DFT results

[AM05] Ag₅SbS₄ (Cmc2₁): a-axis length = 7.661 Å, unit cell dimension b = 12.184 Å, unit-cell parameter c = 8.766 Å [measured: a = 7.833, b = 12.458, c = 8.527 Å (single crystal, 293 K, single-crystal X-ray diffraction, on the paper's own axes)]
[PBE] gold monoselenide (AuSe) (C2/m): a-axis length = 9.709 Å, unit cell dimension b = 3.735 Å, unit-cell parameter c = 6.428 Å, ∠(a, c) = 103.08 ° [measured: a = 8.363 Å (powder X-ray diffraction, on the paper's own axes)]
[LAK] HgIn2Se4 (I-4): a-axis length = 6.059 Å, unit-cell parameter c = 11.853 Å [measured: a = 5.764, c = 11.8 Å (defect chalcopyrite, 298 K)]
[PBE] C14 Laves phase NbFe2 (P63/mmc): a-axis length = 4.789 Å, unit-cell parameter c = 7.892 Å [measured: a = 4.838, c = 7.885 Å (C14 Laves, powder XRD)]
[LDA] FeB-type titanium monosilicide: a-axis length = 6.401 Å, unit cell dimension b = 3.590 Å, unit-cell parameter c = 4.925 Å [measured: a = 6.55, b = 3.64, c = 4.99 Å (published cell of synthetic TiSi, on the paper's own axes)]
[LAK] nickel (Ni) (Fm-3m): a-axis length = 3.553 Å [measured: a = 3.524 Å (face-centered cubic, 300 K)]
[r2SCAN+D3] LuPrSe₃ (Cmcm): a-axis length = 4.017 Å, unit cell dimension b = 13.023 Å, unit-cell parameter c = 9.919 Å [measured: a = 4.005, b = 12.996, c = 9.865 Å (single crystal, 193 K, single-crystal X-ray diffraction, on the paper's own axes)]
[MS2] Ni2VGa (Fm-3m): a-axis length = 5.731 Å [measured: a = 5.806 Å (diffraction)]
[BEEF-vdW] Ir₂Nd (Fd-3m): a-axis length = 7.718 Å [measured: a = 7.605 Å (C15 Cu2Mg type)]
[PBE] rock-salt hafnium carbide (Fm-3m): a-axis length = 4.655 Å [measured: a = 4.64 Å]
[r2SCAN-L] Cr5B3 (I4/mcm): a-axis length = 5.422 Å, unit-cell parameter c = 9.915 Å [measured: a = 5.473, c = 10.079 Å (single crystal, 294 K, single-crystal X-ray diffraction)]
[HSE06] fcc platinum: a-axis length = 3.934 Å [measured: a = 3.924 Å (fcc)]